PtCo5Al6 (Cmmm, orthorhombic), at 2 gigapascals by DFT-PBEsol => net magnetization 0.11 μB per atom
NiIn2O4 (Imma), on the lattice of NiGa2O4 by DFT-PBEsol => net magnetization 0.28 μB per atom
SrCuMnGe2 (I-4m2, tetragonal), uniaxial ε_[001] = +3%, ε⊥ = 0 by DFT-HSE06 => net magnetization 0.85 μB per atom
Co3CuAg4 (P4/mmm, tetragonal) by DFT-r2SCAN => net magnetization 0.74 μB per atom
L10 PtFe, biaxially strained by +1.6% in the (001) plane by optB88-vdW (remark: not the ground state) => net magnetization 0.00 μB per atom [experiment: unstrained PtFe (P4/mmm): net moment 1.7 μB/atom]
ordered Hf0.5Zr0.5IrCoPb (P-4m2, tetragonal) by DFT-r2SCAN (remark: doubtful: it relaxed to a cell whose proportions differ from the given one's by over 8%) => net magnetization 0.50 μB per atom
CrPd2Ag (P4/mmm) by DFT-r2SCAN => net magnetization 0.95 μB per atom
Pt6FeIr (P-3m1) by DFT-PBEsol => net magnetization 0.54 μB per atom
ordered MnCoPdGa0.5Al0.5 (P-4m2, tetragonal) by AM05 => net magnetization 1.24 μB per atom
Fe2WCSn (P4/mmm, tetragonal) by DFT-HSE06 => net magnetization 0.84 μB per atom
Co4Fe3Ni (P-4m2, tetragonal), at 3 gigapascals by MS-PBEl => net magnetization 1.94 μB per atom
ReSn3S6Se2 (Pm, monoclinic) by r²SCAN+rVV10 => net magnetization 0.11 μB per atom
FeNi5As (P4/mmm, tetragonal) by LAK => net magnetization 0.85 μB per atom
Pd5CoCu4Bi2 (Cm, monoclinic) by DFT-PBEsol => net magnetization 0.17 μB per atom
VCd3 (Pm-3m, cubic), uniaxial strain ε = -1% along [110] by DFT-PBEsol (remark: not the ground state; doubtful: the cells may be in different spin or electronic states, so their differences needn't come from the stated change) => net magnetization 0.00 μB per atom
C4H12Br4FeAs (F-43m, cubic) by r²SCAN+rVV10 => net magnetization 0.23 μB per atom
CoCu (P3m1) by optB88-vdW => net magnetization 0.76 μB per atom
NbCo7 (Fm-3m, cubic) by OFR2 => net magnetization 1.13 μB per atom
MnZn6Ga6 (C2/m, monoclinic) by DFT (LDA) => net magnetization 0.17 μB per atom
Pb3ZrTiRuO9 (Amm2, orthorhombic), biaxially strained by +2.4% in the (100) plane by PBEsol+U => net magnetization 0.12 μB per atom
Ca3CrN3 (Cmcm, orthorhombic) by DFT-PBEsol => net magnetization 0.11 μB per atom
MnCdS2 (P-4m2, tetragonal) by vdW-DF-cx (remark: not the ground state) => net magnetization 1.25 μB per atom
CrNi (Pm-3m, cubic) by DFT-PBEsol => net magnetization 0.00 μB per atom
PtCo3Al4 (Im-3m, cubic) by DFT-PBEsol => net magnetization 0.16 μB per atom
LaFe2CoC (P4/mmm, tetragonal) by HLE17 => net magnetization 1.20 μB per atom
Fe2As2N3Br3 (P1, triclinic), keeping the Fe2P2N3Br3 lattice by DFT (LDA) => net magnetization 0.00 μB per atom
Ca2CrO4 (I4/mmm, tetragonal) by r²SCAN+rVV10 => net magnetization 0.29 μB per atom
BaCoNi3O8 (R-3m, rhombohedral), keeping the CaCoNi3O8 lattice by DFT-HSE06 => net magnetization 0.08 μB per atom
RhNi7 (Fm-3m, cubic) by v2-sregTM => net magnetization 0.71 μB per atom
CrPt6P (P4/mmm) by DFT-PBEsol => net magnetization 0.48 μB per atom
GdSH (P4/nmm, tetragonal), at 4 gigapascals by DFT-HSE06 => net magnetization 2.33 μB per atom
LaCo2Zn2 (I4/mmm, tetragonal), keeping the LaPt2Zn2 lattice by LAK => net magnetization 0.54 μB per atom